Computed values

At the DFT-HSE06 level, KNaO (Fddd) shows a calculated minimum vertical gap between the valence and conduction bands of 3.21 eV. At the DFT-HSE06 level, triclinic CuAgF5 (P-1, no. 2) shows a calculated minimum vertical gap between the valence and conduction bands of 2.35 eV and a calculated density of 4.62 g/cm^3. At the r2SCAN+rVV10 level, monoclinic LaPCl (P21/c, no. 14) shows a calculated minimum vertical gap between the valence and conduction bands of 1.39 eV. At the DFT-HSE06 level, monoclinic PbOHCl (C2/m, no. 12) shows a calculated minimum vertical gap between the valence and conduction bands of 3.78 eV. At the DFT-HSE06 level, rhombohedral ordered Sn0.5Si0.5P (R3m, no. 160) shows a calculated minimum vertical gap between the valence and conduction bands of 1.33 eV. According to DFT-r2SCAN, tetragonal CuMn2NaP2 (P4/nmm, no. 129) has a calculated minimum vertical gap between the valence and conduction bands of 0.94 eV. According to DFT-r2SCAN, tetragonal Cu2Ag2O3 (I41/amd, no. 141) has a calculated minimum vertical gap between the valence and conduction bands of 0.87 eV. Experimentally, Cu2Ag2O3 (I41/amd) has an optical gap of 2.2 eV (direct, RF magnetron sputtered film). At the r2SCAN+U level, CrVO4 (I41md) shows a calculated minimum vertical gap between the valence and conduction bands of 0.60 eV. At the r2SCANh level, orthorhombic ordered CsTe0.5S1.5 (Pnma, no. 62) shows a calculated minimum vertical gap between the valence and conduction bands of 3.34 eV, a calculated band gap with SOC of 3.33 eV, a calculated density of 3.13 g/cm^3 and a formation energy with respect to competing phases of 26 meV per atom. According to DFT-HSE06, orthorhombic CuRb2Sb (Cmcm, no. 63) has a calculated minimum vertical gap between the valence and conduction bands of 1.91 eV and a calculated band gap with SOC of 1.86 eV. According to DFT-HSE06, palmierite-type V2Sr3O8 has a calculated minimum vertical gap between the valence and conduction bands of 5.48 eV. As measured, it has a band gap of 3.45 eV (powder, 295 K, UV-visible diffuse reflectance). According to DFT-HSE06, orthorhombic MnLi2Se2 (Fdd2, no. 43) has a calculated minimum vertical gap between the valence and conduction bands of 3.79 eV. According to HSEsol, hexagonal AgBaP (P63/mmc, no. 194) has a calculated minimum vertical gap between the valence and conduction bands of 1.18 eV, a calculated density of 6.06 g/cm^3 and a formation energy with respect to competing phases of -80 meV per atom. At the DFT-HSE06 level, monoclinic Ir2RhTe3Cl3 (C2/m, no. 12) shows a calculated minimum vertical gap between the valence and conduction bands of 1.90 eV. According to DFT-HSE06, hexagonal ZnSrSi2N4 (P6322, no. 182) has a calculated minimum vertical gap between the valence and conduction bands of 3.46 eV. At the DFT-PBE level, Na2GeTeO6 (P-31c) shows a calculated minimum vertical gap between the valence and conduction bands of 2.77 eV.